Simulation summary

Cd₅SeTe₄ [R3m]
functional: bond-order (force field)
elastic stiffness constant C44: 15.43 GPa

PtCu₄Al₂ [R3m]
functional: EAM (force field)
elastic stiffness constant C44: 30.55 GPa
VRH Poisson's ratio: 0.356
isotropic aggregate V_P: 3.958 km/s
isotropic aggregate V_S: 1.872 km/s
Debye temperature Θ_D from the average sound velocity: 263.8 K

cadmium oxide (CdO) [Fm3̄m]
functional: PBE+U
elastic stiffness constant C44: 60.97 GPa
VRH Poisson's ratio: 0.320
isotropic aggregate V_P: 5.259 km/s
isotropic aggregate V_S: 2.708 km/s
Debye temperature Θ_D from the average sound velocity: 378.0 K
measured: Debye temperature = 450 K

RhNi3CuAl5 [P4mm]
functional: SevenNet-0 (machine-learned potential)
elastic stiffness constant C44: 43.87 GPa
VRH Poisson's ratio: 0.406
isotropic aggregate V_P: 5.641 km/s
isotropic aggregate V_S: 2.243 km/s
Debye temperature Θ_D from the average sound velocity: 324.7 K

MgAg₂Al [Fm3̄m]
functional: vdW-DF-C09
elastic stiffness constant C44: 68.60 GPa
VRH Poisson's ratio: 0.320

Cd₂ZnBr₆ [P3̄m1]
functional: PET-OMAD-S+D3(BJ) (machine-learned potential)
elastic stiffness constant C44: 8.78 GPa
VRH Poisson's ratio: 0.295

YGaAl2N4 [P-42m]
functional: PET-OMAD-S+D3(BJ) (machine-learned potential)
elastic stiffness constant C44: 49.82 GPa

InGaNAs [R3m]
functional: PET-OMat-S (machine-learned potential)
elastic stiffness constant C44: 25.49 GPa

InTaO₃ [R32]
functional: DFT (PBE)
elastic stiffness constant C44: 25.40 GPa
VRH Poisson's ratio: 0.402
isotropic aggregate V_P: 4.325 km/s
isotropic aggregate V_S: 1.754 km/s
Debye temperature Θ_D from the average sound velocity: 238.4 K

Si₃Sb₄ [P6₃/m]
functional: PET-OMat-S (machine-learned potential)
elastic stiffness constant C44: 9.30 GPa

GeSSe [P3m1]
functional: PBE+D3
elastic stiffness constant C44: 8.48 GPa
VRH Poisson's ratio: 0.268

HfSiC2 [R3m]
functional: PET-MAD-S 1.6 (machine-learned potential)
elastic stiffness constant C44: 31.76 GPa
VRH Poisson's ratio: 0.325
isotropic aggregate V_P: 5.747 km/s
isotropic aggregate V_S: 2.927 km/s
Debye temperature Θ_D from the average sound velocity: 414.2 K

Ti₃SiS₈ [R3̄m]
functional: PET-OMAD-S (machine-learned potential)
elastic stiffness constant C44: 26.64 GPa
VRH Poisson's ratio: 0.249
isotropic aggregate V_P: 5.396 km/s
isotropic aggregate V_S: 3.120 km/s
Debye temperature Θ_D from the average sound velocity: 390.6 K

ZrSSe [P3̄m1]
functional: PBE+D3(BJ)
remark: doubtful: differences from other cells or methods may come from unequal k-meshes, smearings or other settings
elastic stiffness constant C44: 13.33 GPa

2H-zinc sulfide
functional: Stillinger-Weber (force field)
elastic stiffness constant C44: 20.39 GPa
VRH Poisson's ratio: 0.372
isotropic aggregate V_P: 5.163 km/s
isotropic aggregate V_S: 2.330 km/s
Debye temperature Θ_D from the average sound velocity: 289.4 K
measured: C44 = 29 GPa (single crystal, ultrasonic), Poisson's ratio = 0.31 (single crystal); ZnS (phase not stated): Debye temperature = 310 K; ZnS (sphalerite, F-43m): transverse speed of sound = 2.56 km/s (mean value for mineral); ZnS (β, F-43m): longitudinal speed of sound = 5.51 km/s

MnFeCo₃Ni₃ [R3̄m]
functional: MACE-MPA-0 (machine-learned potential)
elastic stiffness constant C44: 80.70 GPa